DFT results

| formula | space group | system | theory | remark | result | experiment |
|---|---|---|---|---|---|---|
| Dy2Ni3Pt2Sn3 | Ibam | - | DFT-PBE | 4f levels left out | calculated lowest unoccupied minus highest occupied band energy on the Brillouin-zone sampling grid (can exceed the band gap, 0 if smaller than 0.1 eV) 0.00 eV | - |
| ordered Hg0.25Zn0.75Te | Amm2 | -3% strain along [010], no Poisson relaxation | HSE06@PBE | - | calculated direct gap Eg,dir 1.544 eV | - |
| GeLi2O3 | Cmc21 | biaxially strained by +0.5% in the (010) plane | HSE06@PBE | - | calculated direct gap Eg,dir 5.404 eV | unstrained GeLi2O3 (Cmc21): optical gap 6.0 eV |
| TaS2 | - | sheet | DFT-PBEsol | without LO-TO splitting | highest phonon wavenumber at q = 0 (without LO–TO splitting) 393 cm^-1 | - |
| wurtzite GaN | P63mc | +1.5% uniaxial strain along [11-20] | vdW-DF-cx | - | average volume per atom 11.8 Å^3/atom | unstrained GaN (P63mc): volume 11.52 Å³/atom (diffraction) |
| MgO6Zn5 | Cm | - | rigid-ion Morse (force field) | without LO-TO splitting | highest phonon wavenumber at q = 0 (without LO–TO splitting) 669 cm^-1 | - |
| Hf2NbO8Sn | Amm2 | - | PET-OMat-S (machine-learned potential) | without LO-TO splitting | highest phonon wavenumber at q = 0 (without LO–TO splitting) 673 cm^-1 | - |
| Al3CdGaO8Zn | R3m | biaxially strained by +1.5% in the (0001) plane | MACE-MPA-0 (machine-learned potential) | - | elastic strain energy 4.961 meV/atom; mean in-plane stress (negative in compression) 4.886 GPa | - |
| Bi2SeTe2 | - | nanosheet, +2% in-plane uniaxial strain perpendicular to the shortest lattice vector, other dimensions fixed | DFT (r2SCAN) | doubtful | CBM depth below vacuum 5.01 eV | - |
| CaCd5O6 | P-62m | - | HSE06@PBE | - | calculated bandgap energy 1.40 eV | - |
| HgS2Se2Zn3 | P3m1 | - | DFT-PBEsol | - | elastic Debye temperature θD 248.7 K | - |
| Co3Fe | Pm-3m | - | DFT-PBE | - | net magnetization 1.80 μB per atom | - |
| Ga2S3 | Cc | on the lattice of Ga2Se3 | DFT-PBE | - | mean NN distance 2.318 angstrom; mean first-shell distance at the S site 2.375 angstrom | - |
| GeSeSnTe | R3m | - | B3LYP | doubtful: the step to a band edge, which was taken from another method's bands, may not hold here | calculated bandgap energy 0.91 eV | - |
| rhombohedral KNbO3 | - | -1% axial strain in the [11-20] direction | DFT-PBEsol | - | average lateral strain 0.344 % | - |
| SnGeO4 | I41/a | - | DFT-PBE | doubtful | harmonic average of the effective mass of holes over crystal directions 6.813 m_0 | - |
| CoGeIr5Si2 | Pm | - | MACE-MPA-0 (machine-learned potential) | - | arithmetic mean of the Voigt and Reuss shear moduli 71.09 GPa; VRH-averaged elastic modulus E 195.6 GPa; Poisson's ratio from the Hill-averaged bulk and shear moduli 0.376; aggregate compressional wave velocity VP 4.806 km/s; S-wave velocity of the polycrystalline material 2.146 km/s; elastic Debye temperature θD 301.0 K | - |
| TaNbO5 | Pm | +1.5% uniaxial strain along [001], other dimensions held | DFT-PBE | doubtful | harmonic average of the effective mass of holes over crystal directions 2.224 m_0 | - |
| PtS2Se2Zr | - | nanosheet, +1.5% uniaxial strain along the shortest lattice vector | WC | - | electron band mass 0.40 m_0 | - |
| SSeZr | P3m1 | - | optB88-vdW | - | average volume per atom 24.5 Å^3/atom | - |
| MoSSe | P-6m2 | -2.4% strain along [1-100], no Poisson relaxation | DFT (LDA) | - | lowest ω_opt(Γ) (< 0 if imaginary) 33.97 cm^-1 | - |
| GaNO4 | I-4 | - | SevenNet-l3i5+D3(BJ) (machine-learned potential) | - | formation enthalpy -0.62 eV/atom | - |
| CaO2Zn | P-4m2 | - | rigid-ion Morse (force field) | doubtful: it relaxed to a cell whose proportions differ from the given one's by over 8% | arithmetic mean of the Voigt and Reuss shear moduli 12.61 GPa; VRH-averaged elastic modulus E 36.38 GPa; elastic stiffness constant C11 147.1 GPa; elastic stiffness constant C12 61.11 GPa; elastic stiffness constant C13 103.0 GPa; elastic stiffness constant C33 130.6 GPa | - |
| AsGa2InSb2 | Imm2 | - | DFT-PBEsol | without LO-TO splitting | highest phonon wavenumber at q = 0 (without LO–TO splitting) 248 cm^-1 | - |
| wurtzite AlSb | P63mc | biaxially strained by -2.4% in the (0001) plane | DFT-PBE | - | elastic strain energy 13.05 meV/atom; mean in-plane stress (negative in compression) -2.953 GPa | - |
| CoPt2NiAl4 | Amm2 | +4.5% biaxial strain in the (001) plane | DFT-PBEsol | - | electronic DOS in a window of about ±0.2 eV centered on the Fermi energy 0.579 states/eV per atom; elastic strain energy 42.50 meV/atom; mean in-plane stress (negative in compression) 11.05 GPa | - |
| As4Ge3 | P31c | - | DFT-PBEsol | - | average volume per atom 24.3 Å^3/atom | - |
| CoMg2 | P-3m1 | - | DFT-PBE | - | net magnetization 0.41 μB per atom | - |
| Al2Ga3InP6 | P3m1 | - | MACE-MPA-0 (machine-learned potential) | - | elastic stiffness constant C44 35.07 GPa; Poisson's ratio from the Hill-averaged bulk and shear moduli 0.289; hardness (Vickers, empirical estimate) 6.049 GPa; aggregate compressional wave velocity VP 6.141 km/s; S-wave velocity of the polycrystalline material 3.343 km/s; elastic Debye temperature θD 397.7 K | - |
| SSeW | P-6m2 | - | PBE+D3(BJ) | - | average volume per atom 18.9 Å^3/atom | - |
| Al3CoCuNi | Amm2 | - | optB88-vdW | - | electronic DOS in a window of about ±0.2 eV centered on the Fermi energy 0.421 states/eV per atom | - |
| Ca3O6W | R-3 | biaxially strained by +1% in the (0001) plane | DFT (r2SCAN) | - | strain component in the direction normal to (0001) -1.072 % | - |